First-principles data

1. Fe2 Lu1 O4 in R-3m, No. 166: r2SCAN0 calculated smallest direct gap 2.18 eV [expt.: band gap 0.5 eV (optical spectroscopy)]
2. beta-gallium monosulfide, structure from r2SCAN with the rVV10 vdW correction: r2SCAN+rVV10 with independent particles and G0W0's gap high-frequency dielectric constant 5.89 [expt.: electronic permittivity 5.3 (hexagonal, along c)]
3. β-plumbic oxide: LDA calculated band-gap energy 0.00 eV [expt.: optical gap 1.7 eV (β)]
4. Na2 S6 Sn2 Zn1 in Fdd2, No. 43: AM05 average volume per atom 26.0 A^3/atom [expt.: volume 25.28 Å³/atom (293 K, diffraction)]
5. rhombohedral cesium tribromogermanate, structure from r2SCAN with the rVV10 vdW correction: G0W0@r2SCAN calculated smallest direct gap 2.24 eV
6. Tl2Cu2SnS4 in Ibam: HSE06, corrected for spin-orbit coupling ΔH_f -0.37 eV/atom
7. rock-salt SrS in Fm-3m: r2SCAN0 calculated band-gap energy 4.40 eV [expt.: band gap 4.1 eV (298 K)]
8. rock-salt zirconium(IV) carbide: HSEsol lattice constant a 4.666 Å [expt.: a = 4.699 Å (NaCl type)]